Computed values

At the DFT-HSE06 level, In₂Ga₃AlN₆ [P3m1] shows a computed widest gap near the Fermi level of 1.594 eV and a computed gap between filled and empty levels of 1.594 eV.
At the DFT-HSE06 level, Mg substituting for Si (site 5 of 9) in GeSi3 [P3m1] (1 in 27) (remark: doubtful: the moment doesn't fit the electron count, so bands are partly filled on this k-mesh) shows a computed widest gap near the Fermi level of 0.277 eV, a computed gap between filled and empty levels of 0.000 eV, a net spin moment of the cell of 0.500 μB and a largest spin moment on one atom of 0.099 μB.
According to HSEsol, beta-NaS [P6₃/mmc] has a computed widest gap near the Fermi level of 2.314 eV and a computed gap between filled and empty levels of 2.314 eV.
According to DFT-PBE, S substituting for P in GaAl3P2Sb2 [P-4m2] (1 in 8) has a computed widest gap near the Fermi level of 0.558 eV and a computed gap between filled and empty levels of 0.000 eV.
According to PBE0, a neutral magnesium-on-cadmium antisite in ordered Mg₀.₅Cd₀.₅Te [R3m] (28-atom cell) has a computed widest gap near the Fermi level of 3.147 eV and a computed gap between filled and empty levels of 3.147 eV.
According to HSE06@PBE, a neutral missing oxygen atom (next to 2 Al and 1 Si) in Ga₂Al₂SiO₈ [C2/m] (26-atom cell) has a computed widest gap near the Fermi level of 2.690 eV and a computed gap between filled and empty levels of 2.690 eV.
According to PBE+D3(BJ), a neutral lithium interstitial defect in ordered Mg₀.₅Zn₀.₅O [R-3m] (under +2.4% of biaxial strain in the (0001) plane ({111} on the underlying cubic axes), 28-atom cell) has a computed widest gap near the Fermi level of 2.350 eV and a computed gap between filled and empty levels of 0.000 eV. In experiments on Mg0.5Zn0.5O (alloy), the band gap is 4.5 eV (film).
At the DFT (LDA) level, S substituting for N (site 5 of 8) in SnGe4SiN8 [Pm] (12.5% S) shows a computed widest gap near the Fermi level of 0.760 eV and a computed gap between filled and empty levels of 0.000 eV.
At the DFT-PBE level, a neutral O vacancy (site 1 of 6) in Hf3ZrO8 [Amm2] (24-atom cell) shows a computed widest gap near the Fermi level of 2.693 eV and a computed gap between filled and empty levels of 1.147 eV.
According to HSE06@PBE, a potassium atom occupying a cesium lattice site in ordered Cs₀.₂₅Rb₀.₇₅H [Pm-3m] (1 in 4) has a computed widest gap near the Fermi level of 3.526 eV and a computed gap between filled and empty levels of 3.526 eV.
According to DFT-PBE, PbSi₂C₃ [Imm2] has a computed widest gap near the Fermi level of 0.766 eV and a computed gap between filled and empty levels of 0.766 eV.
According to PW91, a tin atom occupying a silicon lattice site (4-fold site) in ordered Si₂.₅Ge₀.₅C₂ [I-4] (1 in 20) has a computed widest gap near the Fermi level of 0.987 eV and a computed gap between filled and empty levels of 0.987 eV.
According to PBE0, Cd4SSe2Te [P3m1] has a computed widest gap near the Fermi level of 1.498 eV and a computed gap between filled and empty levels of 1.498 eV.
At the PW91 level, a neutral arsenic-on-indium antisite (next to 4 P) in In₃P₂As [I-4m2] (30-atom cell) shows a computed widest gap near the Fermi level of 0.446 eV and a computed gap between filled and empty levels of 0.446 eV.
According to DFT-PBEsol, a boron atom occupying a silicon lattice site in Mg₂GeSiN₄ [P2₁] (1 in 4) has a computed widest gap near the Fermi level of 3.095 eV and a computed gap between filled and empty levels of 0.000 eV.
At the DFT-HSE06 level, a germanium atom occupying a bismuth lattice site (site 3 of 4) in ordered Bi₂Se₁.₅Te₁.₅ [Cm] (1 in 12) shows a computed widest gap near the Fermi level of 0.253 eV and a computed gap between filled and empty levels of 0.000 eV.
At the DFT-HSE06 level, a neutral Mg vacancy in MgZnSe2 [P3m1] (36-atom cell) shows a computed widest gap near the Fermi level of 2.225 eV, a computed gap between filled and empty levels of 0.197 eV, a net spin moment of the cell of 2 μB and a largest spin moment on one atom of 0.299 μB.
According to rSCAN, a bismuth atom occupying a tin lattice site in Sn₂GeSiO₈ [Cmmm] (1 in 4) has a computed widest gap near the Fermi level of 0.770 eV and a computed gap between filled and empty levels of 0.000 eV.
At the HSE06@PBE level, a molybdenum atom occupying a tungsten lattice site (next to 6 Se) in WSeS [P-6m2] (1 in 12) shows a computed widest gap near the Fermi level of 0.991 eV and a computed gap between filled and empty levels of 0.991 eV. In experiments on WSeS (P3m1), the optical gap is 1.89 eV (film, 1 layer, 4 K, reflectance contrast and photoluminescence).
At the r2SCAN+D3(BJ) level, a lead atom occupying an antimony lattice site (3-fold site) in Sb₂S₃ [C2/m] (1 in 12) shows a computed widest gap near the Fermi level of 1.120 eV and a computed gap between filled and empty levels of 0.000 eV. Measurements on undoped Sb2S3 (Pnma) find a band gap of 1.7 eV (0 K).
At the HSEsol level, a silicon atom occupying a tin lattice site in chalcopyrite BeSnAs₂ [I-42d] (1 in 8) shows a computed widest gap near the Fermi level of 1.339 eV and a computed gap between filled and empty levels of 1.339 eV.
At the r2SCAN+D3(BJ) level, a phosphorus atom occupying a sulfur lattice site (site 2 of 3) in ZrSnS₃Se [P3m1] (1 in 12) shows a computed widest gap near the Fermi level of 0.810 eV and a computed gap between filled and empty levels of 0.000 eV.
According to DFT-r2SCAN, a germanium atom occupying a gallium lattice site in In₂GaAlP₄ [P1] (under -2% of biaxial strain in the (001) plane (on the ordered crystal's own axes), 1 in 4) has a computed widest gap near the Fermi level of 1.206 eV and a computed gap between filled and empty levels of 0.000 eV. Measurements on undoped Al0.25Ga0.25In0.5P (alloy, F-43m) find a band gap of 2.25 eV (disordered alloy, at direct-indirect crossover composition).
At the DFT (LDA) level, a neutral missing boron atom in BPS₄ [I222] (under +2.4% of biaxial strain in the (001) plane, 36-atom cell) (remark: doubtful: the moment doesn't fit the electron count, so bands are partly filled on this k-mesh) shows a computed widest gap near the Fermi level of 1.405 eV and a computed gap between filled and empty levels of 0.000 eV. In experiments on undoped BPS4 (alloy, Ibam), the band gap is 3.3 eV (UV-vis-NIR spectroscopy).
At the DFT-PBEsol level, a nitrogen atom occupying an oxygen lattice site (site 1 of 3) in B-Ta₂O₅ [C2/c] (5% N) shows a computed widest gap near the Fermi level of 2.157 eV and a computed gap between filled and empty levels of 0.033 eV. In the lab, undoped Ta2O5 (phase not stated) shows a band gap of 3.9 eV.
At the DFT-PBE level, HfZrSi₂O₈ [I-4m2] shows a computed widest gap near the Fermi level of 4.816 eV and a computed gap between filled and empty levels of 4.816 eV.
According to DFT-PBE, a neutral phosphorus self-interstitial in Na₂PS₃ [C2/m] (36-atom cell) has a computed widest gap near the Fermi level of 0.994 eV and a computed gap between filled and empty levels of 0.468 eV.
At the PBE0@PBE level, a neutral missing sulfur atom (site 6 of 7) in Cd₆ZnS₇ [P1] (28-atom cell) shows a computed widest gap near the Fermi level of 3.184 eV and a computed gap between filled and empty levels of 3.184 eV.
At the DFT-PBEsol level, a neutral Y vacancy (site 3 of 3) in Y3Sc2InN6 [Pm] (24-atom cell) (remark: doubtful: the moment doesn't fit the electron count, so bands are partly filled on this k-mesh) shows a computed widest gap near the Fermi level of 1.122 eV and a computed gap between filled and empty levels of 0.000 eV.
At the SCAN level, InAl₅N₆ [Cm] shows a computed widest gap near the Fermi level of 3.120 eV and a computed gap between filled and empty levels of 3.120 eV.
According to HSE06@PBE, an aluminum atom occupying a gallium lattice site (site 3 of 4) in Ga₆P₅As [R3] (1 in 12) has a computed widest gap near the Fermi level of 1.964 eV and a computed gap between filled and empty levels of 1.964 eV.
According to PBE0, Fe substituting for Zn (site 3 of 5) in MgZn5O6 [Cm] (20% Fe) (remark: doubtful) has a computed widest gap near the Fermi level of 1.226 eV.